DFT results

Compound & Space group & Case & Method & Remark & Cell volume per atom [Å^3/atom] & experimental value \\
\hline
TaAl & Pm-3m & - & EAM (force field) & - & 18.1 & - \\
SnSi5 & I-4m2 & -3.6% uniaxial strain along [100] & PBEsol & - & 21.7 & - \\
Sn₂Ge₅Si₅ & P3m1 & +1% strain applied along the [11-20] axis & MACE-MPA-0 (machine-learned potential) & - & 24.0 & - \\
molybdenum phosphide & Fm-3m & - & PET-MAD-S 1.6 (machine-learned potential) & - & 15.2 & MoP (P-6m2): volume = 14.35 Å³/atom (diffraction) \\
titanium orthosilicate & P2₁ & - & MACE-MPA-0 (machine-learned potential) & - & 18.0 & - \\
InAl₂N₃ & P3m1 & +2% strain applied along the [11-20] axis & PBE & - & 12.5 & - \\
PbHfH₆ & C2/m & - & PET-OMAD-S (machine-learned potential) & - & 8.6 & - \\
InGaAl2O6 & R3 & +1.5% uniaxial strain along [11-20] & SevenNet-0+D3(BJ) (machine-learned potential) & - & 9.8 & - \\
SnWO₅ & I4mm & - & LDA+U & - & 18.4 & - \\
rock-salt YSb & Fm-3m & - & PBE+SOC & - & 29.8 & volume = 29.28 Å³/atom (diffraction) \\
alpha-vanadium pentoxide & Pmmn & 0.5 GPa & PET-OMat-S+D3(BJ) (machine-learned potential) & - & 12.8 & V2O5 (Pmmn) at ambient pressure: volume = 12.91 Å³/atom (diffraction) \\
hexagonal close-packed ruthenium & - & +2.25% biaxial strain parallel to (0001) & r²SCAN & - & 14.0 & unstrained Ru (P63/mmc): volume = 13.57 Å³/atom (diffraction) \\
AlCoPtNi & Pmm2 & - & PBEsol & - & 12.3 & - \\
CdMg₃Se₄ & Amm2 & - & PBEsol+D3 & - & 27.3 & - \\
Al4P3Sb & Amm2 & - & SevenNet-l3i5 (machine-learned potential) & - & 22.9 & - \\
MoCo₂Al & P4/mmm & - & PBEsol & - & 12.2 & - \\
Ag₂ZnC₄N₄S₄ & C2/c & -1.5% strain applied along the [100] axis & PBEsol & - & 20.1 & unstrained Ag2ZnC4N4S4 (C2/c): volume = 19.50 Å³/atom (178 K, diffraction) \\
TiTaVSi₆ & P2 & -2% biaxial strain parallel to (001) & PBE & - & 13.5 & - \\
HfZrC₂ & Imma & - & PET-OMat-S (machine-learned potential) & - & 12.8 & - \\
zinc-blende gallium arsenide & - & - & vdW-DF-C09 & - & 23.5 & volume = 22.59 Å³/atom (diffraction) \\
Zr₂VW₃ & Cmmm & - & SevenNet-0 (machine-learned potential) & - & 17.6 & - \\
ZrSiO4 & R-3m & - & PBE & - & 9.7 & ZrSiO4 (I41/amd): volume = 10.88 Å³/atom (diffraction) \\
ScIn2AlN4 & C2 & - & PET-OMat-S (machine-learned potential) & - & 11.6 & - \\
PbHgTe₂ & P3m1 & - & PBEsol & - & 39.8 & - \\
NbSiC₂ & P3m1 & P3m1 chemical order, 38% hetero-pairs & PBE & - & 12.4 & - \\
CdNiO₂ & P3m1 & - & LDA & - & 12.8 & - \\
CuPt-ordered In2PAs & R3m & +1% uniaxial strain along [0001] & PBE & - & 28.0 & - \\
wurtzite aluminum nitride & P6₃mc & - & PET-OMAD-S (machine-learned potential) & - & 10.5 & volume = 10.43 Å³/atom (diffraction) \\
Pb2ZrTiO6 & P4/mmm & at 2.5 GPa & PET-OMat-S (machine-learned potential) & - & 13.4 & - \\
In₃AlGa₂P₃As₃ & P31c & - & r²SCAN & - & 24.2 & - \\
RhNiAl₂ & P4/mmm & - & MACE-MPA-0 (machine-learned potential) & - & 12.8 & - \\
MnCoPtNi & Pmmm & - & LDA & doubtful & 11.5 & - \\